PBE+D3(BJ) gives an ultrathin sheet of CaCdI4 [P2/m, no. 10] (2-layer) a calculated smallest direct gap of 2.537 eV.
PW91+SOC gives Te [P3_121, no. 152] (remark: doubtful: the gap is so narrow that the bands may be crossed or inverted) a calculated smallest direct gap of 0.103 eV. Experiment gives Te (P3121) a band gap of 0.34 eV (crystalline Te).
HSE06@PBE gives an ultrathin sheet of GaSe [P-6m2, no. 187] (4-layer) a calculated smallest direct gap of 1.818 eV. Experimentally, bulk GaSe (ε, P-6m2) has a smallest direct gap of 2.03 eV (single crystal, 300 K, from excitonic lineshape fit to absorption edge, E perpendicular to c, optical absorption).
rev-vdW-DF2 gives an ultrathin sheet of BN [P-6m2, no. 187] (2-layer) a calculated smallest direct gap of 4.502 eV. Experimentally, BN (hexagonal (h-BN), P63/mmc) has a smallest direct gap of 6.4 eV (film, 300 K, photocurrent spectroscopy).